Simulation summary

r²SCAN gives sulfur hexafluoride (space group Im$\bar{3}$m) (pressurized to 6 GPa) an electron effective mass of 0.83 electron masses.
r2SCAN+rVV10 predicts that PbSnO3 (space group C2/m) (-0.75% biaxial strain in the (001) plane) has a volume of 15.1 Å³ per atom. Measurements on unstrained PbSnO3 (Fd-3m) find a volume of 15.39 Å³/atom (diffraction).
BEEF-vdW predicts that B$_{3}$Ga$_{4}$N$_{7}$ (space group R3m) has a calculated smallest direct gap of 2.832 eV.
r2SCAN+D3(BJ) gives Al$_{4}$B$_{3}$GaN$_{8}$ (space group P3m1) a hole mass (harmonic mean over directions) of 0.533 m_e.
rev-vdW-DF2 predicts that Hf2ZrS5Se (space group P3m1) has an onset of strong absorption (10 per μm) of 1.634 eV, a reflectance at 589 nm of 43.95 %, a refractive index at 589 nm of 4.086, an extinction coefficient at 589 nm of 1.815, a refractive index at 193 nm of 2.117 and an extinction coefficient at 193 nm of 2.060.
HSE predicts that Bi$_{4}$Cs$_{4}$HgRb$_{4}$Zn (space group C2/m) (pressurized to 1.5 GPa) has a calculated band gap of 1.03 eV.
LDA gives Cr3Pd7 (space group C2/m) (no spin) a calculated band gap of 0.00 eV.
r²SCAN predicts that CrZn3Se4 (space group P-43m) (spins alternating (110) planes) (remark: doubtful: it includes the strain energy of another functional's geometry) has an energy relative to the ferromagnetic start of 49.94 meV per Cr atom.
r²SCAN predicts that ZrNi2SiGe (space group I4mm) has a formation energy of -0.72 eV per atom.
LDA predicts that Ti2Rh (space group I4/mmm) has a volume of 14.4 Å³ per atom.
GGA-PBEsol gives Ta$_{4}$V$_{5}$ (space group P$\bar{3}$m1) (remark: without LO-TO splitting) a highest zone-center phonon of 233 cm⁻¹.
r²SCAN gives Br$_{4}$Cs$_{2}$I$_{2}$Sn (space group I4/mmm) (in the unit cell of Cs$_{2}$SnCl$_{4}$I$_{2}$) a calculated band gap of 0.87 eV. As measured, Br4Cs2I2Sn (alloy, Fm-3m) has an optical gap of 1.63 eV (film, UV-vis-NIR absorption edge).
HISS gives C$_{2}$Mo$_{3}$ (space group Cmcm) a calculated band gap of 0.00 eV. Experiment gives C2Mo3 (phase not stated) a band gap of 0 eV (metallic, no gap).
PET-OMAD-S (machine-learned potential) gives CdPbSe$_{2}$ (space group P6$_{3}$mc) (-4.5% uniaxial deformation along [11$\bar{2}$0], cell otherwise fixed) an energy relative to the unstrained cell of 9.384 meV/atom and a uniaxial stress, positive in tension of -2.310 GPa.
GGA-PBEsol predicts that CRu$_{6}$Zr$_{2}$ (space group Fm$\bar{3}$m) has a volume of 13.9 Å³ per atom.
PET-OMat-S (machine-learned potential) gives Ru$_{2}$TaZr (space group P4/mmm) (ε_[100] = +2.4%, uniaxial) a volume of 16.7 Å³ per atom.
PET-OMAD-S (machine-learned potential) predicts that BiInO3 (space group Pna21) (-0.8% uniaxial strain along [010]) has an energy relative to the unstrained cell of 0.345 meV/atom and a uniaxial stress, positive in tension of -1.007 GPa.
CHGNet 0.3.0 (machine-learned potential) predicts that Al$_{3}$Rh$_{5}$ (space group Cmmm) (ε$_{biax}$ = +2% in the (010) plane) has a volume of 14.1 Å³ per atom.
r²SCAN gives Ir$_{2}$MgO$_{6}$ (space group Cmmm) a density of 8.679 g/cm³, a mean distance to the nearest neighbour of 1.944 Å, a lattice constant a of 6.360 Å, a lattice constant b of 6.468 Å and a lattice constant c of 9.390 Å.
GW (G0W0@HSE06) predicts that BrCl$_{3}$Ta (space group C2/m) has a calculated band gap of 3.00 eV.
r²SCAN predicts that CuGe$_{4}$MnSc$_{2}$ (space group Amm2) has a density of states within about 0.2 eV of the Fermi level of 0.382 states/eV per atom, a spin polarisation near the Fermi level of -2.24 % and a largest spin moment on one atom of 2.583 μB.
r²SCAN predicts that Ti2Pt8Zn3InGa2 (space group I4/mmm) has a density of 14.49 g/cm³, a mean distance to the nearest neighbour of 2.731 Å, a lattice constant a of 5.657 Å, a lattice constant c of 15.09 Å and a mean distance from the Pt site to its 14 nearest neighbours of 2.918 Å.
rev-vdW-DF2 predicts that Ta5Au3 (space group P4/mmm) has a volume of 17.5 Å³ per atom.
PET-OMat-S (machine-learned potential) predicts that RuZrNbN2 (space group R3m) has a formation energy of -0.81 eV per atom.